Bi4Sc5Se (space group I4/mmm) / PBEsol + spin-orbit coupling / plasma energy: 2.5 eV / root mean square Fermi speed: 0.42 ×10⁶ m/s / coupling weighted logarithmic mean phonon energy: 11 meV / coupling weighted root mean square phonon energy: 14 meV / lambda times mean square phonon energy: 75 meV² / phonon energy below which half of lambda lies: 9.5 meV
GdSn2 (space group Cmcm) / DFT-PBEsol / plasma energy (carriers by spin, each): 2.8 eV / states at Fermi level (carriers by spin, each): 0.24 per eV per atom / electron phonon coupling lambda (carriers by spin, each): 0.37 / transport electron phonon coupling (carriers by spin, each): 0.38
LiYCu2P2 (space group P-3m1) / DFT-r2SCAN / plasma energy: 1.8 eV / root mean square Fermi speed: 0.61 ×10⁶ m/s / states of both spins at Fermi level: 0.05 per eV per atom / electron phonon coupling lambda: 0.11 / transport electron phonon coupling: 0.12 / phonon energy below which half of the transport coupling lies: 16 meV
Y2GaP (space group Cmcm) / DFT-r2SCAN / plasma energy (a): 3.6 eV / plasma energy (b): 1.1 eV / plasma energy (c): 3.5 eV
L10 PtZn (space group P4/mmm) / DFT-r2SCAN / plasma energy: 7.6 eV / root mean square Fermi speed: 1.23 ×10⁶ m/s / states of both spins at Fermi level: 0.21 per eV per atom / electron phonon coupling lambda: 0.16 / transport electron phonon coupling: 0.16 / phonon energy below which half of the transport coupling lies: 12 meV
C3Hf2Nb (space group P-3m1) / DFT-r2SCAN / plasma energy (a): 4.9 eV / plasma energy (c): 4.7 eV
Al4AuPt (space group P4/mmm) / PBEsol + spin-orbit coupling / plasma energy: 7.0 eV / root mean square Fermi speed: 0.97 ×10⁶ m/s / states of both spins at Fermi level: 0.36 per eV per atom / electron phonon coupling lambda: 0.37 / transport electron phonon coupling: 0.35 / phonon energy below which half of the transport coupling lies: 25 meV
AgSb2Y (space group P4/nmm) / DFT-r2SCAN / plasma energy: 4.6 eV / root mean square Fermi speed: 0.81 ×10⁶ m/s / states of both spins at Fermi level: 0.31 per eV per atom / electron phonon coupling lambda: 0.34 / transport electron phonon coupling: 0.47 / phonon energy below which half of the transport coupling lies: 14 meV
PtGe2 (platinum digermanide) (space group Pnnm) / DFT-r2SCAN / plasma energy (a): 3.9 eV / plasma energy (b): 5.2 eV / plasma energy (c): 3.8 eV
hexagonal close-packed rhenium / DFT-r2SCAN / plasma energy: 7.7 eV / root mean square Fermi speed: 0.69 ×10⁶ m/s / states of both spins at Fermi level: 0.70 per eV per atom / electron phonon coupling lambda: 0.83 / transport electron phonon coupling: 0.80 / phonon energy below which half of the transport coupling lies: 15 meV; vs experimental value: electron–phonon coupling constant 0.46 (by McMillan's formula, McMillan formula from Tc and Debye temperature)
ThNi2B2C (space group I4/mmm) / DFT-r2SCAN / plasma energy: 5.3 eV / root mean square Fermi speed: 0.48 ×10⁶ m/s / coupling weighted logarithmic mean phonon energy: 21 meV / coupling weighted root mean square phonon energy: 34 meV / lambda times mean square phonon energy: 920 meV² / phonon energy below which half of lambda lies: 20 meV
Pd7Se2 (space group P21/c) / DFT-PBEsol / plasma energy: 2.4 eV / root mean square Fermi speed: 0.26 ×10⁶ m/s / states of both spins at Fermi level: 0.47 per eV per atom / electron phonon coupling lambda: 0.40 / transport electron phonon coupling: 0.41 / phonon energy below which half of the transport coupling lies: 10 meV